First-principles data

V_Ti[0] in Ba₄Ti₂PtO₁₀ (space group Cmce) (34 atoms per supercell) was studied in PBEsol0 (remark: doubtful: the k-mesh, or the interpolation on it, may be too coarse), where its calculated max. energy gap near E_F equals 1.750 eV, its calculated ε(lowest unoccupied) − ε(highest occupied) equals 0.000 eV, its total spin moment per cell equals 2 μ_B and its highest spin magnetic moment among all atomic sites equals 0.867 μ_B.
Within r2SCAN, the (010) surface of GaAl2As3 (space group Imm2) (12.1 Å film) is found to have an electron affinity χ of 4.0 eV.
ScInAlN3 (space group P3m1) was studied in HSE03, where its calculated lowest direct band-gap energy E_dir equals 3.324 eV.
Within r2SCAN, V_Ga[0] (site 2 of 3) in ordered In₀.₄Ga₀.₆Sb (space group P1) (pure-element reservoirs, 30-atom supercell) (remark: doubtful) is found to have a defect formation energy of 2.3 eV.
Li₄MgBi₃ (space group I4/mmm) was studied in PBE, where its maximum phonon frequency at Γ (simulation cell) equals 262.6 cm⁻¹.
Within PBEsol, the (10-10) surface of ZnAl2 (space group P-3m1) (12.1 Å film) is found to have an electron work function of 4.3 eV.
Within HSE06, In₂Al₄As₃P₃ (space group P3m1) (remark: doubtful: it includes the strain energy of another functional's geometry) is found to have a mixing enthalpy with respect to P3m1 InAl₂As₃ and P3m1 InAl₂P₃ of 16.94 meV/atom.
Within SevenNet-0 (machine-learned potential), Sc₄In₂O₉ (space group Cm) is found to have a mixing enthalpy with respect to C2/m In₂O₃ and C2/m Sc₂O₃ of 20.23 meV/atom.
Within PBEsol, AuAg₃ (space group R3̄m) is found to have an a-axis lattice constant of 2.875 Å, a c-axis lattice parameter of 28.00 Å, a crystal density of 12.94 g/cm3, a mean nearest-neighbor separation of 2.858 Å and a separation of the closest pair of atoms of 2.852 Å.
Within PBEsol, the (110) surface of zinc-blende InSb (space group F-43m) (11.6 Å film) is found to have a mean nearest-neighbor separation of 2.803 Å, a vertical distance between the film's topmost and bottommost nuclei of 9.758 Å and a separation of the closest pair of atoms of 2.785 Å.
Pd₄Ni₂Si₃(010) (space group Amm2) (5.3 Å thick layer) was studied in PBEsol, where its γ_surf equals 2.1 J m-2.
TiTaAl₄ (space group Amm2) was studied in PBE, where its D(E) averaged from about 0.2 eV below to about 0.2 eV above E_F equals 0.423 states/eV per atom.
Within PET-MAD-S 1.6 (machine-learned potential), L10 PdAu is found to have a Debye temperature from elastic wave velocities of 207.4 K.
Ge substituting for As in Ga4P2AsSb (space group Amm2) (1 in 4) was studied in r2SCAN, where its substitution energy E_sub equals 1.1 eV.
Within PBEsol, the (0001) surface of CuZn3 (space group P63/mmc) (8.6 Å film) is found to have a D(E) averaged from about 0.2 eV below to about 0.2 eV above E_F of 0.266 states/eV per atom.
Within PBE+D3(BJ), a sheet of ordered ZrS₀.₅SeTe₀.₅ (space group Pm) (1-layer-thick film) is found to have an energy of cleavage of 0.4 J m-2.
Within MACE-MPA-0 (machine-learned potential), a neutral Ge vacancy (site 1 of 6) in SnSiGe2 (space group Pm) (24-atom cell, from the pure elements) is found to have a defect formation energy of 0.8 eV.
rocksalt zirconium nitride(001) (15.9 Å thick layer) was studied in PET-MAD-S 1.6 (machine-learned potential), where its γ_surf equals 1.4 J m-2.
Cs7KF8 (space group Fm-3m) was studied in B3LYP (remark: doubtful: it includes the strain energy of another functional's geometry), where its mixing enthalpy with respect to Fm3̄m CsF and Fm3̄m KF equals 15.69 meV/atom.
Within PBE+D4, InGaNSb(112̄0) (space group P3m1) (7.8 Å thick layer) is found to have an ionisation energy of 4.5 eV.
A sheet of TiSeTe (space group P3m1) (number of layers: 2) was studied in LDA (remark: doubtful), where its electron work function equals 5.1 eV.
A sheet of PbSn₃O₄ (space group Pmm2) (1-layer-thick film) was studied in PBE+D3(BJ), where its mean nearest-neighbor separation equals 2.222 Å, its thickness d from the bottommost to the topmost atom equals 2.434 Å, its a-axis lattice constant equals 4.082 Å and its b equals 7.284 Å.
Within PBEsol, a (110) film of tungsten disilicide (thickness ~9 Å, Mo replacing the outermost W atoms) is found to have a calculated VBM–CBM gap of 0.0 eV.
Within PBE, Sn_Al in Ti₄AlC₂Sb (space group P6̄m2) (sublattice concentration 1/4) (remark: doubtful: it includes the strain energy of another functional's geometry) is found to have a substitution energy E_sub of -0.3 eV.
GeSi₅(100) (space group Imm2) (H-terminated 7.8 Å slab) was studied in PBE0@PBE, where its calculated VBM–CBM gap equals 2.6 eV.
When PbTiO3 (P4mm) is measured, the volume is 12.68 Å³/atom (298 K, diffraction). Within MACE-MPA-0 (machine-learned potential), tetragonal perovskite lead titanate is found to have a cell volume per atom of 14 Å3/atom.
ordered Hf₀.₅Ti₀.₅NbO₄ (space group Pmmm) was studied in PBEsol, where its enthalpy of formation equals -3.0 eV/atom.
ordered In₀.₄Ga₀.₄Al₀.₂As (space group R3m) was studied in PBE, where its a-axis lattice constant equals 4.186 Å, its c-axis lattice parameter equals 51.42 Å, its crystal density equals 4.919 g/cm3, its mean nearest-neighbor separation equals 2.523 Å and its separation of the closest pair of atoms equals 2.471 Å.
Within LDA, Cd substituting for Ag in LiAg2Ga (space group Fm-3m) (1 in 16) is found to have a D(E) averaged from about 0.4 eV below to about 0.4 eV above E_F of 0.268 states/eV per atom.
As measured, IrO2 (P42/mnm) has a volume of 10.68 Å³/atom (diffraction). rutile iridium oxide was studied in PBE, where its cell volume per atom equals 11 Å3/atom.
rocksalt lead selenide(001) (space group Fm3̄m) (9.3 Å thick layer) was studied in r2SCAN, where its ionisation energy equals 4.6 eV.
LuZr (space group Cm) was studied in PBEsol, where its a-axis lattice constant equals 11.93 Å, its b equals 3.294 Å, its c-axis lattice parameter equals 11.48 Å, its crystal density equals 8.981 g/cm3, its mean nearest-neighbor separation equals 3.155 Å and its cell angle beta (conventional cell) equals 119.2 deg.